trigonal In₄N₃P (No. 156) by r2SCAN → lattice parameter a 3.676 angstrom, cell parameter along the c axis 12.16 angstrom
Ti2MoSb (P4/mmm), Zr substituting for Ti, 1 in 16 by r2SCAN → lattice parameter a 3.457 angstrom, cell parameter along the c axis 5.846 angstrom, average bond length at the dopant site (14 nearest neighbors) 3.067 angstrom, lattice volume change on a per-atom basis 1.187 %
cubic Laves phase NbCr₂, Ge(Cr), site fraction 1/16 by r2SCAN → lattice parameter a 6.911 angstrom, average bond length at the dopant site (6 nearest neighbors) 2.516 angstrom, lattice volume change on a per-atom basis 0.527 %
rhombohedral CdAl₄As₄Se (No. 160), Te(As) (site 1 of 4), site fraction 1/16 by r2SCAN → lattice parameter a 4.075 angstrom, cell parameter along the c axis 50.40 angstrom, average bond length at the dopant site (4 nearest neighbors) 2.741 angstrom, lattice volume change on a per-atom basis 1.300 %
cubic LaPt₄Zn (No. 216), Cu(Pt), site fraction 1/16 by r2SCAN → lattice parameter a 7.598 angstrom, average bond length at the dopant site (6 nearest neighbors) 2.576 angstrom, lattice volume change on a per-atom basis -0.642 %
Ag2CuAl4 (R3m) by r2SCAN → lattice parameter a 5.771 angstrom, cell parameter along the c axis 45.22 angstrom
triclinic NaC₄N₃ (No. 2) by HSE06 → lattice parameter a 3.834 angstrom, length of lattice vector b 7.770 angstrom, cell parameter along the c axis 9.266 angstrom
MoFe2Al (Fm-3m) by PBEsol (remark: not the ground state) → lattice parameter a 5.781 angstrom, theoretical density 8.065 g cm⁻³, average distance from each atom to its closest neighbor 2.503 angstrom, minimum distance between any two atoms 2.503 angstrom
Nb13Rh3 (Amm2) by r2SCAN → lattice parameter a 6.553 angstrom, length of lattice vector b 9.188 angstrom, cell parameter along the c axis 9.121 angstrom
Mo3ReS4Se4 (Imm2) by r2SCAN+rVV10 → lattice parameter a 3.222 angstrom, length of lattice vector b 25.53 angstrom, cell parameter along the c axis 5.631 angstrom
trigonal Ta₂Mo₂CN₃ (No. 156), W(Mo) (next to 3 C and 3 N), 25% W substitution by r2SCAN → lattice parameter a 2.906 angstrom, cell parameter along the c axis 11.56 angstrom, average bond length at the dopant site (6 nearest neighbors) 2.211 angstrom, lattice volume change on a per-atom basis -0.011 %
hexagonal Ni₆In₂SnSb (No. 187) by r2SCAN → lattice parameter a 4.156 angstrom, cell parameter along the c axis 10.28 angstrom
Mo2S3Se (Pmc21) by HSE06+D3 → lattice parameter a 3.166 angstrom, length of lattice vector b 5.477 angstrom, cell parameter along the c axis 12.65 angstrom, theoretical density 5.558 g cm⁻³, average distance from each atom to its closest neighbor 2.399 angstrom, average layer-to-layer distance 6.324 angstrom
MnFe9CoPt (P4mm) by r2SCAN → lattice parameter a 4.084 angstrom, cell parameter along the c axis 8.807 angstrom
Nb5SnGe2 (Fmmm), Ta substituting for Nb (site 2 of 3), 1 in 20 by r2SCAN → lattice parameter a 9.635 angstrom, length of lattice vector b 9.645 angstrom, cell parameter along the c axis 12.15 angstrom, average bond length at the dopant site (11 nearest neighbors) 2.974 angstrom, lattice volume change on a per-atom basis -0.099 %
orthorhombic Hf₆MnZn₅ (No. 71) by r2SCAN → lattice parameter a 4.614 angstrom, length of lattice vector b 6.537 angstrom, cell parameter along the c axis 13.78 angstrom, theoretical density 11.61 g cm⁻³, average distance from each atom to its closest neighbor 2.784 angstrom, minimum distance between any two atoms 2.744 angstrom
Zr2WGe2 (P4/mbm), Ta substituting for Zr, 1 in 12 by r2SCAN → lattice parameter a 6.802 angstrom, cell parameter along the c axis 3.805 angstrom, average bond length at the dopant site (6 nearest neighbors) 2.748 angstrom, lattice volume change on a per-atom basis -0.926 %
D022 VAl₃ (No. 139), Si(V), site fraction 1/9 by r2SCAN → lattice parameter a 3.778 angstrom, cell parameter along the c axis 8.188 angstrom, average bond length at the dopant site (12 nearest neighbors) 2.775 angstrom, lattice volume change on a per-atom basis 1.170 %
tetragonal SrRhNiGa₂ (No. 119), Cu(Rh), site fraction 1/5 by r2SCAN → lattice parameter a 4.111 angstrom, cell parameter along the c axis 10.98 angstrom, average bond length at the dopant site (4 nearest neighbors) 2.410 angstrom, lattice volume change on a per-atom basis -0.477 %
tetragonal Cu₂ZnSnS₄ (No. 82), Ru(Sn), site fraction 1/4 by r2SCAN → lattice parameter a 5.372 angstrom, cell parameter along the c axis 10.74 angstrom, average bond length at the dopant site (4 nearest neighbors) 2.261 angstrom, lattice volume change on a per-atom basis -2.295 %
tetragonal Cu₂FeSnS₄ (No. 111) by r2SCAN → lattice parameter a 5.448 angstrom, cell parameter along the c axis 5.310 angstrom, theoretical density 4.529 g cm⁻³, average distance from each atom to its closest neighbor 2.320 angstrom, mean interatomic distance between iron and its 4 nearest neighbouring atoms 2.319 angstrom [experiment: a = 5.414, c = 5.414 Å (diffraction); Cu2FeSnS4 (stannite, I-42m): density 4.4 g/cm³ (mineral specific gravity)]
monoclinic ordered Mg₀.₈₇₅Zn₀.₁₂₅O (No. 8), S(O) (site 3 of 8), site fraction 1/32 by r2SCAN → lattice parameter a 21.22 angstrom, length of lattice vector b 3.299 angstrom, cell parameter along the c axis 5.708 angstrom, average bond length at the dopant site (4 nearest neighbors) 2.316 angstrom, lattice volume change on a per-atom basis 1.962 %
SrPdCuGe2 (I-4m2), Sn substituting for Ge, 1 in 10 by r2SCAN → lattice parameter a 4.372 angstrom, cell parameter along the c axis 10.26 angstrom, average bond length at the dopant site (5 nearest neighbors) 2.715 angstrom, lattice volume change on a per-atom basis 2.042 %
YScAu2Ge2 (P3m1), Ni substituting for Au (7-fold site), 1 in 8 by r2SCAN → lattice parameter a 4.333 angstrom, cell parameter along the c axis 7.165 angstrom, average bond length at the dopant site (7 nearest neighbors) 2.575 angstrom, lattice volume change on a per-atom basis -1.776 %
monoclinic ordered Sn₀.₅Ge₀.₅S₀.₅Se₁.₅ (No. 11) by HSE06+D3 → lattice parameter a 6.300 angstrom, length of lattice vector b 3.658 angstrom, cell parameter along the c axis 12.63 angstrom, theoretical density 5.250 g cm⁻³, average distance from each atom to its closest neighbor 2.528 angstrom, conventional-cell β 90.15 °
triclinic Cd₂ZnS₂Se (No. 1), Al(Cd) (site 4 of 4), site fraction 1/8 by r2SCAN → lattice parameter a 4.089 angstrom, length of lattice vector b 7.114 angstrom, cell parameter along the c axis 10.81 angstrom, average bond length at the dopant site (4 nearest neighbors) 2.380 angstrom, lattice volume change on a per-atom basis -0.363 %
SrCuTaS4 (P21/m) by PBEsol → lattice parameter a 5.614 angstrom, length of lattice vector b 8.341 angstrom, cell parameter along the c axis 7.591 angstrom
TaS2H (R3m), Se substituting for S (site 1 of 2), 1 in 14 by r2SCAN+D3(BJ) → lattice parameter a 3.330 angstrom, cell parameter along the c axis 18.95 angstrom, average bond length at the dopant site (6 nearest neighbors) 2.614 angstrom, lattice volume change on a per-atom basis 0.991 %
monoclinic Hf₃Pt₂Se₁₀ (No. 12) by HSE06+D3 → lattice parameter a 14.17 angstrom, length of lattice vector b 3.714 angstrom, cell parameter along the c axis 13.93 angstrom, theoretical density 7.775 g cm⁻³, average distance from each atom to its closest neighbor 2.573 angstrom, conventional-cell β 90.20 °
orthorhombic GeO (No. 29), H(O), site fraction 1/16 by r2SCAN+rVV10 → lattice parameter a 5.104 angstrom, length of lattice vector b 5.232 angstrom, cell parameter along the c axis 4.711 angstrom, average bond length at the dopant site (3 nearest neighbors) 2.030 angstrom, lattice volume change on a per-atom basis -0.327 %
tetragonal InBi (No. 129), P(Bi), 12.5% P substitution by PBEsol → lattice parameter a 4.855 angstrom, cell parameter along the c axis 4.829 angstrom, average bond length at the dopant site (4 nearest neighbors) 2.721 angstrom, lattice volume change on a per-atom basis -2.503 %
Cd3STe2 (P1) by r2SCAN → lattice parameter a 4.475 angstrom, length of lattice vector b 7.758 angstrom, cell parameter along the c axis 11.84 angstrom